Calculated properties

[HLE17] tetragonal MgCdZn2S4 in P-42m, No. 111, using the MgCdZn2Se4 cell parameters: calculated smallest valence-to-conduction band gap at the same k-point = 2.530 eV
[CAM-B3LYP] trigonal In5GaP4Sb2 in P3m1, No. 156 (remark: doubtful): calculated smallest valence-to-conduction band gap at the same k-point = 1.661 eV
[BEEF-vdW] monoclinic CaAu2F8 in C2/m, No. 12: calculated smallest valence-to-conduction band gap at the same k-point = 1.987 eV
[RS-DDH] Al3GaS4Se2 in Cm: calculated smallest valence-to-conduction band gap at the same k-point = 4.224 eV
[DFT (LDA)] ScAlN2 in R-3m, +1% biaxial strain in the (0001) plane: calculated smallest valence-to-conduction band gap at the same k-point = 1.501 eV
[MGGAC] monoclinic ordered In0.25Al0.75N in Pm, No. 6: calculated smallest valence-to-conduction band gap at the same k-point = 2.902 eV
[SCAN] monoclinic Cs2HfCl4Br2 in C2/m, No. 12, biaxial ε_∥ = +2%, (100) plane: calculated smallest valence-to-conduction band gap at the same k-point = 4.136 eV
[DFT-r2SCAN] tetragonal CdZn2S3 in I-4m2, No. 119, biaxial ε_∥ = +3%, (001) plane: calculated smallest valence-to-conduction band gap at the same k-point = 2.075 eV
[GW (G0W0 from r²SCAN)] tetragonal AlP in P42/mnm, No. 136: calculated smallest valence-to-conduction band gap at the same k-point = 2.896 eV; vs experimental value: AlP (zincblende, F-43m): smallest direct gap = 3.63 eV (at zone centre, extrapolated to 0 K)
[DFT (LDA)] wurtzite BeO in P63mc, No. 186: calculated smallest valence-to-conduction band gap at the same k-point = 7.938 eV; vs experimental value: band gap = 10.5 eV (300 K, average over anisotropy)
[DFT-HSE06] monoclinic SrCa5As3At3 in Cm, No. 8, at 6 gigapascals: calculated smallest valence-to-conduction band gap at the same k-point = 2.301 eV
[HISS] MoO3 in Cc: calculated smallest valence-to-conduction band gap at the same k-point = 4.292 eV; vs experimental value: MoO3 (orthorhombic alpha-MoO3, Pnma): smallest direct gap = 3.2 eV (nanostructure, diffuse reflectance spectroscopy)
[DFT-HSE06] HfGe2TiO8 in Cmmm: calculated smallest valence-to-conduction band gap at the same k-point = 3.101 eV
[AM05] rhombohedral Sc2ZnO4 in R3m, No. 160, at 4 gigapascals: calculated smallest valence-to-conduction band gap at the same k-point = 3.132 eV
[DFT (LDA)] monoclinic B4N3P in Cm, No. 8, under biaxial strain of -1.5% in the (001) plane, other dimensions fixed: calculated smallest valence-to-conduction band gap at the same k-point = 0.878 eV
[evGW0@r²SCAN] tetragonal NaLiAg2HfS4 in P-42m, No. 111, biaxial ε_∥ = -1%, (001) plane: calculated smallest valence-to-conduction band gap at the same k-point = 3.951 eV
[DFT-r2SCAN] Mg2ZnO3 in P3m1, at 12 GPa: calculated smallest valence-to-conduction band gap at the same k-point = 3.194 eV
[HSE06+D3(BJ)] rhombohedral ZrOHI in R-3m, No. 166: calculated smallest valence-to-conduction band gap at the same k-point = 3.178 eV
[PBEsol+SOC] trigonal ordered Ge0.75Si0.25 in P-3m1, No. 164 (remark: doubtful: the gap is so narrow that the bands may be crossed or inverted): calculated smallest valence-to-conduction band gap at the same k-point = 0.096 eV
[ωB97X] LuGeTe3 in P-31m: calculated smallest valence-to-conduction band gap at the same k-point = 5.454 eV
[DFT-HSE06] triclinic Ag2Cd2In2TeSe5 in P1, No. 1: calculated smallest valence-to-conduction band gap at the same k-point = 0.764 eV
[DFT-HSE06] InScN2 in I-42d: calculated smallest valence-to-conduction band gap at the same k-point = 3.423 eV
[HSE06+D3(BJ)] monoclinic ordered Al2Se1.5S1.5 in Cm, No. 8, -1% strain applied along the [001] axis: calculated smallest valence-to-conduction band gap at the same k-point = 2.294 eV, strain energy per atom = 0.721 meV atom⁻¹, stress along the uniaxial loading direction (positive for tension) = -1.126 GPa
[optB88-vdW] orthorhombic CaSiPAs in I212121, No. 24: calculated smallest valence-to-conduction band gap at the same k-point = 1.627 eV